{"formula": "zinc-blende GaP", "sg": "F-43m", "case": "-1% biaxial strain in the (001) plane", "experiment": "unstrained GaP (F-43m): highest zone-centre phonon 364.2 cm⁻¹ (far-infrared ellipsometry)", "xc": "PBEsol+D3(BJ)", "remark": "without LO-TO splitting", "highest phonon wavenumber at q = 0 (without LO–TO splitting) [1/cm]": 383}
{"formula": "alpha-BiB3O6", "sg": "C2", "experiment": "electronic permittivity 2.9 (monoclinic, single crystal, along b, 300 K, polarized IR reflectivity), refractive index 1.9518 (at 589 nm, greatest principal value)", "xc": "PBE", "remark": "doubtful: it relaxed to a cell whose proportions differ from the given one's by over 8%", "frequency of the lowest Γ-point optical mode (negative values denote imaginary frequencies) [1/cm]": 109.6, "average electronic part of the relative permittivity": 3.343, "polarization-averaged long-wavelength refractive index": 1.828}
{"formula": "InGaSb2Te6", "case": "two-dimensional (2D) nanosheet", "xc": "PBE", "remark": "doubtful", "CBM depth below vacuum [eV]": 4.58}
{"formula": "BaSr2Zr3O9", "sg": "P4/mmm", "xc": "PBEsol", "E_f [eV/atom]": -3.38}
{"formula": "Ni2In-type Mg2Ge", "experiment": "Mg2Ge (Fm-3m): formation enthalpy -103 kJ/mol (least negative of the published measurements)", "xc": "PBEsol", "E_f [eV/atom]": -0.15}
{"formula": "Ba2FeNbO6", "sg": "P4/mmm", "case": "+1.5% biaxial strain in the (001) plane", "xc": "PBEsol", "net spin moment [μB per atom]": 0.41}
{"formula": "Ga5N2Sb3", "sg": "Imm2, orthorhombic", "case": "at 3 GPa", "xc": "PBEsol", "density of electronic states g(E) within roughly 0.2 eV on either side of the Fermi level [states/eV per atom]": 0.236}
{"formula": "Ga5YN6", "sg": "P-3m1, trigonal", "xc": "LDA", "V/N [Å³/atom]": 10.1}
{"formula": "TaAs2", "sg": "C2/m", "case": "+1.6% biaxial strain in the (010) plane", "xc": "WC", "calculated bandgap energy [eV]": 0.00}
{"formula": "Zr2PbBaO6", "sg": "P4/mmm, tetragonal", "xc": "GLLB-SC", "effective mass of electrons [mₑ]": 0.81}
{"formula": "KLaTi2O6", "sg": "Amm2", "case": "+1% biaxial strain in the (001) plane", "xc": "PBEsol+U", "energy relative to the unstrained structure [meV atom⁻¹]": 2.589, "avg. in-plane stress (+ = tension) [GPa]": 3.656}
{"formula": "Bi2Sn2Ni3", "sg": "Cm, monoclinic", "case": "[100] axis strained uniaxially by -1%", "xc": "SevenNet-0 (machine-learned potential)", "energy relative to the unstrained structure [meV atom⁻¹]": 0.333, "uniaxial stress (tension positive) [GPa]": -0.551}